Computed values

We ran DFT (PBEsol) on Li3Ag (Fm-3m) (remark: without LO-TO splitting) and found that its top zone-centre optical mode is 362 1/cm. We ran MACE-MPA-0 (machine-learned potential) on TiSi (Cmmm) (+0.5% biaxial strain in the (010) plane) (remark: without LO-TO splitting) and found that its top zone-centre optical mode is 369 1/cm. When SiGe (Ama2) (-2% uniaxial strain along [010]) is calculated with DFT (PBEsol) (remark: without LO-TO splitting), the top zone-centre optical mode is 474 1/cm. Experimentally, Si0.5Ge0.5 (diamond-type random alloy, Fd-3m) has a highest zone-centre phonon of 490 cm⁻¹ (film, 300 K, Raman scattering). We ran PET-MAD-S 1.6 (machine-learned potential) on SnPb9Si6 (P3m1) (remark: without LO-TO splitting) and found that its top zone-centre optical mode is 345 1/cm. When InBN2 (P-6m2) is calculated with rev-vdW-DF2 (remark: without LO-TO splitting), the top zone-centre optical mode is 874 1/cm. We ran DFT (PBEsol) on rutile SnO2 (+2% uniaxial strain along [001]) (remark: without LO-TO splitting) and found that its top zone-centre optical mode is 729 1/cm. Experiment gives unstrained SnO2 (rutile, P42/mnm) a highest zone-centre phonon of 776 cm⁻¹ (single crystal, B2g, Raman). When CaPd2Si2 (I4/mmm) is calculated with PET-OMAD-S (machine-learned potential) (remark: without LO-TO splitting), the top zone-centre optical mode is 384 1/cm. We ran GFN1-xTB (tight binding) on SnSi5C6 (P3m1) (remark: without LO-TO splitting) and found that its top zone-centre optical mode is 866 1/cm.